Simulation summary

Hf2TiN3 (I4/mmm), j: 0.0, double counting: following, bands: r2scan, kelvin: 600 by r2SCAN+DMFT at 600 K with J = 0 eV => magnetic ions' share of the states at the poorer edge of the gap by DMFT, taken as 0 if there is no gap or a wide band sets it 0.00 %
Y3Cu2 (P4/mbm), (210)-oriented surface by r2SCAN => surface energy 1.12 J/m²
CaCoNiSi2 (I-4m2) by PBEsol => net moment 0.00 μB per atom
Hf4NbC5 (R-3m) by r2SCAN => bulk modulus 259 GPa
strontium yttrium tantalate (I4/m) by r2SCAN => density 6.36 g/cm³, energy above competing phases 16 meV/atom, cohesive energy 6.73 eV/atom
Ho3Pd4Ge4 (Immm) by r2SCAN (remark: 4f moments left out) => net moment 0.00 μB per atom
Ge2SeS (Pmc2_1) by rev-vdW-DF2 => net moment 0.00 μB per atom
C7H4OClF (P2_1/c) by HSE06+D3 => energy of formation -0.31 eV per atom
ScBr2Cl (C2/m) by r2SCAN+rVV10 => net moment 0.00 μB per atom
Fe2WO6 (Pbcn) by r2SCAN+U => gain of a non-collinear order over the lowest collinear one 0.0 meV per magnetic atom, gain of a non-collinear order with the crystal held 0.0 meV per magnetic atom, gain of a non-coplanar order over the lowest flat or collinear one 0.0 meV per magnetic atom, gain of the lowest order found, collinear or not, over the try's own 0.0 meV per magnetic atom, net moment per magnetic atom with spins free to turn 0.00 μB, magnetisation with spins free to turn 0.00 T
C12H7O3F (P-1) by HSE06+D3 => energy of formation -0.30 eV per atom
Rb2CuTaSe4 (Fddd) by r2SCAN+rVV10 => net moment 0.00 μB per atom
Ag4Hg3Sn2Se9 (P1) by r2SCAN+rVV10 => density 6.79 g/cm³, energy above competing phases 28 meV/atom, cohesive energy 2.81 eV/atom
Hf2(CN2)N2 (P-3m1) by r2SCAN+rVV10 => bulk modulus 183 GPa
Ca2MnF6 (P4_2/mnm) by r2SCAN+U => density 3.08 g/cm³, energy above competing phases 60 meV/atom
spinel manganese chromite, (100)-oriented surface by r2SCAN+U => ionization potential 4.88 eV
ScI2Cl (C2/m) by diffusion Monte Carlo on cohesion (with LDA's fixed nodes) => cohesive energy by diffusion Monte Carlo 3.73 eV per atom
spinel cobalt manganite by r2SCAN+U (remark: without LO-TO splitting) => top optical phonon 659 cm⁻¹
MgNi2Si2 (I4/mmm), (114)-oriented surface, NM calculation by r2SCAN => work function 4.22 eV
Ba2CoNi4Si4 (C2/m) by r2SCAN => theoretical band gap 0.00 eV
Na4VO4 (P-1), (01-1) surface by r2SCAN => ionization potential 2.44 eV
Mn3Al4Si2 (C2) by PBEsol+DMFT at 600 K with a fixed double counting, paramagnetic => paramagnet's gap by DMFT 0.0 eV, mass enhancement by DMFT 1.73, electronic heat capacity coefficient γ by DMFT, per formula unit 52.9 mJ/(mol K²), largest instantaneous local moment along one axis by DMFT 2.11 μB, paramagnet's largest lasting local moment along one axis by DMFT 0.91 μB
Sr2Rh2Si (C2/c) by r2SCAN => volume 22.6 Å³ per atom
murdochite-type Ni6MnO8 (Fm-3m) by r2SCAN+U => volume 9.6 Å³ per atom [experimental value: volume = 9.60 Å³/atom (diffraction)]
Y5ScN6 (C2/m) by r2SCAN => energy of formation -1.96 eV per atom
HgCdO2 (C2/m), (100)-oriented surface by r2SCAN+rVV10 => surface energy 0.75 J/m²
Ti6Pd7Al16 (Fm-3m), (100)-oriented surface by r2SCAN => surface energy 1.77 J/m²
RuB4 (Pmmn), (110) surface by r2SCAN => surface energy 1.90 J/m²
β-lithium gallium oxide by G₀W₀@r2SCAN (with r2SCAN's spin-orbit coupling added) => theoretical least direct gap by G0W0 with spin-orbit coupling 6.15 eV, theoretical excess of the least direct gap over the band gap by G0W0 with spin-orbit coupling 0.00 eV
BaCu5As3 (Cmcm), (112)-oriented surface by r2SCAN => work function 4.22 eV
Ti2In2N (P63/mmc), double counting: fixed, bands: pbesol, kelvin: 600 by PBEsol+DMFT at 600 K with a fixed double counting, paramagnetic => paramagnet's gap by DMFT 0.0 eV, mass enhancement by DMFT 1.18, electronic heat capacity coefficient γ by DMFT, per formula unit 8.1 mJ/(mol K²), paramagnet's largest lasting local moment along one axis by DMFT 0.12 μB, largest instantaneous local moment along one axis by DMFT 1.57 μB
Zn2VO4 (P4_122) by r2SCAN (remark: the magnetic order is undecided) => largest atomic moment 0.80 μB, magnetisation 0.16 T, lead of parallel spins over the best other order 1 meV per magnetic atom